DFT results

HSE06 gives L21 InCu2Ho a net moment of 0.9 μB/atom.
GGA-PBEsol gives WLiNa2O3F3 [R3] a volume of 13 Å³/atom.
r2SCAN+SOC gives a neutral As-on-In antisite in In2La5As [I4/mcm] (supercell of 32 atoms) a density of states within about 0.4 eV of the Fermi level of 0.922 states/eV per atom.
SevenNet-0 (machine-learned potential) predicts that ordered Hg0.25Zn0.75S0.25Te0.75 [P3m1] has a shear modulus (Hill average) of 12.13 GPa, a Young's modulus (Hill average) of 33.19 GPa, an elastic constant C11 of 55.76 GPa, an elastic constant C12 of 35.29 GPa, an elastic constant C13 of 30.52 GPa and an elastic constant C33 of 73.77 GPa.
mTASK predicts that a nanosheet of BSe [R-3m] (4L) has a share of 589 nm light that the free film absorbs of 0.000 % and a share of 193 nm light that the free film absorbs of 36.05 %.
HSE06 predicts that a neutral Ti-on-Hf antisite in ordered Hf0.5Ti1.5C [P-3m1] (supercell of 36 atoms) has a density of states within about 0.4 eV of the Fermi level of 0.539 states/eV per atom.
r²SCAN gives CuPt4Fe3 [P4/mmm] a density of states within about 0.4 eV of the Fermi level of 0.600 states/eV per atom, a spin polarisation near the Fermi level of -48.15 % and a largest spin moment on one atom of 3.306 μB.
HSE06 gives the (010) surface plane of MoW4Ta2 [Cm] (6.7 Å thick film) a density of states within about 0.2 eV of the Fermi level of 0.707 states/eV per atom.
BEEF-vdW predicts that Cd incorporated on the Zn sublattice (site 2 of 3) in Al3Zn4AgY2 [C222] (1 in every 12 substituted) (remark: doubtful) has a density of states within about 0.4 eV of the Fermi level of 0.397 states/eV per atom.
r²SCAN gives Ga4IrCo3 [Pmmm] a density of 10.92 g/cm³, a mean distance to the nearest neighbour of 2.481 Å, a lattice constant a of 2.911 Å, a lattice constant b of 4.122 Å, a lattice constant c of 8.211 Å and a mean distance from Ga to its 8 nearest neighbours of 2.520 Å.
GGA-PBEsol predicts that a neutral Br vacancy defect in Ba4SbSe2Br [I4/mmm] (supercell of 32 atoms) has a net spin moment of the cell of 1 μB and a largest spin moment on one atom of 0.026 μB.
r2SCAN+SOC gives the (100) surface plane of ZnTe [P42/mnm] (7.4 Å thick film) (remark: doubtful: it includes the strain energy of another functional's geometry) a surface energy of 0.1 J/m2. Measurements on ZnTe (F-43m) find a surface energy of 0.56 J/m² ((110) face, fracture energy, fracture experiments).
HSE06 gives ordered In0.4Ga0.6P0.8As0.2 [Cm] a calculated widest gap near the Fermi level of 1.635 eV and a calculated gap between filled and empty levels of 1.635 eV.
r²SCAN predicts that the (001) surface of SrCoGe2O6 [C2/c] (7.9 Å film) (remark: doubtful: the result may have an error that comes from the set-up or the analysis) has a largest spin moment on one atom of 2.628 μB.
GGA-PBEsol predicts that EuH2C2O6 [Amm2] has a lattice constant a of 4.860 Å, a lattice constant b of 15.26 Å and a lattice constant c of 7.857 Å. As measured, it has a = 4.807, b = 15.195, c = 7.894 Å (101 K, diffraction, on the paper's own axes).
HSE06 gives S incorporated on the O sublattice (site 1 of 3) in MoLaO4F [C2/m] (1 in every 16 substituted) a calculated widest gap near the Fermi level of 3.961 eV and a calculated gap between filled and empty levels of 3.961 eV.
r²SCAN gives the (101) surface plane of RhFeTi4 [P4/mmm] (11.4 Å thick film) a density of states within about 0.2 eV of the Fermi level of 0.842 states/eV per atom.
HSE06 predicts that Zn2Cd5S7 [Cm] has a calculated widest gap near the Fermi level of 2.328 eV and a calculated gap between filled and empty levels of 2.328 eV.
LDA gives a nanosheet of CdCl2 [R-3m] (3L) an electron affinity of 4.2 eV.
HSE06 predicts that LuTeH [P-6m2] has a lattice constant a of 3.919 Å, a lattice constant c of 4.144 Å, a density of 9.146 g/cm³, a mean distance to the nearest neighbour of 2.531 Å and a shortest distance between two atoms of 2.263 Å.
SCAN+rVV10 gives a neutral N-on-P antisite (site 2 of 4) in AlGa6N3P4 [R3m] (vs. pure elements, 56 atoms/cell) (remark: doubtful: it includes the strain energy of another functional's geometry) a defect formation energy of -0.1 eV.
r2SCAN+D3(BJ)-ATM predicts that Cd3Zn2TeSe4 [Cm] has a calculated band gap of 1.0 eV.
MACE-MPA-0 (machine-learned potential) predicts that PdNiGe [P-62m] has an elastic Debye temperature of 242.8 K.
AM05 gives a neutral Sc-on-Nb antisite in Nb2ScBa3O9 [P-3m1] (vs. pure elements, 45 atoms/cell) (remark: doubtful: it includes the strain energy of another functional's geometry) a defect formation energy of -2.4 eV.